Simulation summary

At the r2SCAN level, Sr2CoCr2O6 [I4/mmm, tetragonal] shows a total magnetic moment per atom of 0.91 Bohr magnetons per atom.
At the WC level, Fe3Co2Pd [P-3m1, trigonal] shows a total magnetic moment per atom of 2.03 Bohr magnetons per atom.
According to PBE+D3(BJ), Sn4C3Ge [Amm2, orthorhombic] has a formation energy of 0.86 eV atom⁻¹.
At the PBE level, NaY2CuS4 [Cmcm, orthorhombic] (+1.5% [001] uniaxial strain, lateral dimensions fixed) shows a calculated electronic band gap of 0.90 eV.
According to PBE, Ga5AlN6 [P31m] (-2% uniaxial strain along [11-20]) has a length of lattice vector a of 5.547 Å, a lattice parameter c of 5.226 Å, a ρ_calc of 5.556 g/cc, an average nearest-neighbor distance ⟨d_NN⟩ of 1.929 Å, a minimum distance from Al to its nearest neighbors of 1.890 Å and a longest Al bond length in the first coordination shell of 1.906 Å.
According to PBE+U, HoGdOs [Pnma, orthorhombic] has a formation energy of -0.17 eV atom⁻¹.
At the PBEsol level, Fe2Co2PtAu3 [P4mm, tetragonal] (constrained to the Fe2Co2PtNi3 lattice) shows a DOS within ~0.2 eV of E_F of 0.703 states/eV per atom, a DOS spin polarization near E_F of -55.25 % and a maximum local spin moment of 2.682 Bohr magnetons.
As measured, unstrained NiSi (Pnma) has a volume of 12.15 Å³/atom (diffraction). According to PBEsol, nickel monosilicide [Pmmn, orthorhombic] (uniaxially strained by -3% along [001]) has a volume per atom of 11.2 Å^3/atom.
At the MS2 level, a two-dimensional crystal of NbMoS4 (biaxially strained in plane by +2%) shows a calculated electronic band gap of 0.00 eV.
In experiments on CuGaSe2 (I-42d), the band gap is 1.68 eV (chalcopyrite, 300 K). According to PBEsol, chalcopyrite copper gallium diselenide (remark: doubtful: the gap is so narrow that the bands may be crossed or inverted) has a calculated min. direct gap of 0.136 eV.
According to GFN1-xTB (tight binding), beta-silicon nitride [P63/m, hexagonal] (uniaxially strained by +1% along [1-100]) has an E_strain of 0.820 meV per atom and a uniaxial stress (tension positive) of 2.340 GPa.
At the LDA level, Mg2SnHgO4 [R3m, rhombohedral] shows a DOS within ~0.2 eV of E_F of 0.047 states/eV per atom.
According to PBEsol, Li2SrTa2Se7 [I4/mmm] has a length of lattice vector a of 5.115 Å, a lattice parameter c of 20.57 Å, a ρ_calc of 6.270 g/cc and an average nearest-neighbor distance ⟨d_NN⟩ of 2.597 Å.
According to PBE, BAl3N2P2 [Pm, monoclinic] has a formation energy of -0.67 eV atom⁻¹.
At the LDA level, a sheet of GeSe (+6% uniaxial strain along a shortest lattice vector) shows an E_strain of 19.21 meV per atom and a 2D uniaxial stress σ (positive in tension) of 2.631 N/m.
At the HSE06@PBE level, Sr2ZnMoO6 [Fm-3m, cubic] (P = 2 GPa) shows a calculated min. direct gap of 4.237 eV.
At the PBEsol+D3(BJ) level, BiSbSTe2 [R3m] shows a volume per atom of 27.9 Å^3/atom.
At the HSE06 level, WVS4 [P-6m2, hexagonal] (biaxially strained by +1% in the (0001) plane) shows a maximum local spin moment of 1.021 Bohr magnetons.
Experiment gives ZrO2 (monoclinic, P21/c) a highest zone-centre phonon of 753 cm⁻¹ (powder, Raman spectroscopy). According to PBEsol, anatase-type zirconia (remark: without LO-TO splitting) has a highest optical phonon frequency at Γ of 618 cm-1.
At the SevenNet-l3i5 (machine-learned potential) level, GdPtHgCd [F-43m, cubic] (uniaxially strained by +2.4% along [111]) shows an E_strain of 1.025 meV per atom and a uniaxial stress (tension positive) of 0.545 GPa.
According to PBEsol, Ge3C [P3m1, trigonal] (constrained to the Si3C lattice) has a DOS within ~0.2 eV of E_F of 0.244 states/eV per atom and an average v_F of 6.305 10⁵ m/s.
At the PBE level, CoCuAl [Imma] (at 12 GPa) shows a DOS within ~0.2 eV of E_F of 0.559 states/eV per atom, a DOS spin polarization near E_F of -26.45 % and a maximum local spin moment of 0.939 Bohr magnetons.
According to LDA, IrCo3 [Cmmm, orthorhombic] (remark: doubtful: it includes the strain energy of another functional's geometry) has a formation energy of 0.10 eV atom⁻¹.
According to MACE-MPA-0 (machine-learned potential), ordered Sn0.5Ge0.5Hf0.5Zr0.5O3 [R3m, rhombohedral] has an elastic stiffness coefficient c44 of 29.08 GPa.